First-principles data

At the DFT (PBEsol) level, a zirconium-for-iron substitution in L12 FePd3 (space group Pm-3m) (1 in every 8 substituted) (remark: doubtful) shows a net spin moment of the cell of 29.91 μB. According to hybrid DFT (HSE06), the (010) surface of orthorhombic BeSiN2 (space group Pna21) (14.4 Å film) has an electron affinity of 2.34 eV. At the DFT (r2SCAN) level, TaNbMoP3 (space group Cm) shows a density of states within about 0.2 eV of the Fermi level of 0.380 states/eV per atom. According to r2SCAN+rVV10, TiO2-II has a volume of 10.2 Å³/atom. Measurements on TiO2 (P42/mnm) find a volume of 10.41 Å³/atom (diffraction). At the DFT (PBEsol) level, IrRh2Pt (11-20) (space group R-3m) (12.2 Å thick film) shows a surface energy of 2.86 J/m2. At the DFT (r2SCAN) level, a neutral Zn vacancy (site 1 of 4) in Mg3Zn4S2Se5 (space group R3m) (42-atom cell) shows a mean outward shift of the defect site's first shell of neighbours of -0.060 Å and a largest shift of a host atom of 0.083 Å. At the vdW-DF3-opt1 level, Ca3Cu6As3SbP2 (space group P31m) shows a density of states within about 0.4 eV of the Fermi level of 0.612 states/eV per atom. According to DFT (PBEsol), a (001)-oriented film of Mg2Pd2Ga3 (around 12 Å in thickness, indices relative to the ordered structure's axes, outermost Ga exchanged for Zn) has a mean distance to the nearest neighbour of 2.567 Å, a height between the outermost atoms of 11.35 Å and a distance from a replaced site to the nearest atom of the rest of the film of 2.531 Å. According to GW (G0W0@r2SCAN), α-cristobalite GeO2 (space group P4_12_12) has a calculated widest gap near the Fermi level of 6.561 eV and a calculated gap between filled and empty levels of 6.561 eV. In the lab, GeO2 (rutile, P42/mnm) shows a band gap of 4.68 eV. At the DFT (LDA) level, ordered Zr0.5Hf0.5S1.5Te0.25Se0.25 (space group Cm) (remark: doubtful: it includes the strain energy of another functional's geometry) shows an energy of mixing from ZrHfS3Se and ZrHfS3Te in the Cm structure of -1.259 meV/atom. According to TM, CrIrNi (010) (space group P2_1/m) (6.2 Å thick film) (remark: doubtful: it includes the strain energy of another functional's geometry) has a surface energy of 3.04 J/m2. At the DFT (PBEsol) level, a neutral titanium-site vacancy (site 3 of 4) in Ti4VAl2C3 (space group R3m) (relative to the pure elements, supercell of 40 atoms) shows a defect formation energy of 4.92 eV. According to DFT (r2SCAN), a neutral titanium-site vacancy in TiMnPd6 (space group P4/mmm) (32-atom simulation cell) has a mean outward shift of the defect site's first shell of neighbours of 0.005 Å and a largest shift of a host atom of 0.011 Å. At the hybrid DFT (HSE06) level, the (100) surface of CoCu5Al (space group I4mm) (6.5 Å film) (remark: doubtful: it includes the strain energy of another functional's geometry) shows a surface energy of 1.41 J/m2. At the HISS+SOC level, PbVO3Cl (001) (space group Pnma) (3.6 Å thick film) shows an electron affinity of 4.40 eV. According to DFT (r2SCAN), anti-CdCl2-type Y2C (11-20) (7.1 Å thick film) has a mean distance to the nearest neighbour of 2.288 Å, a distance between the film's outermost nuclei of 5.408 Å and a shortest distance between two atoms of 2.279 Å.